Benchmark for UNi2Si2 (I4/mmm)

Band gap. Calculations give 0.00 eV with GGA-PBEsol, 0.00 eV with r2SCAN meta-GGA, 0.00 eV with HISS, 0.00 eV with GGA-PBE and 0.00 eV with PBEsol+SOC. Experiment gives 0 eV (ThCr2Si2 type, a metal, no gap).

Volume. Calculations give 14.88 Å³/atom with GGA-PBE, 14.31 Å³/atom with GGA-PBEsol, 14.94 Å³/atom with r2SCAN meta-GGA and 14.72 Å³/atom with SevenNet-l3i5 (machine-learned potential). In the lab it is 15.01 Å³/atom (diffraction).

Lattice constant c. Calculations give 9.422 Å with GGA-PBEsol. Experiment gives 9.523 Å, 9.523 Å (diffraction) and 9.514 Å (ThCr2Si2 type).

Lattice constant a. Calculations give 3.898 Å with GGA-PBEsol. Measurements give 3.97 Å, 3.97 Å (diffraction) and 3.958 Å (ThCr2Si2 type).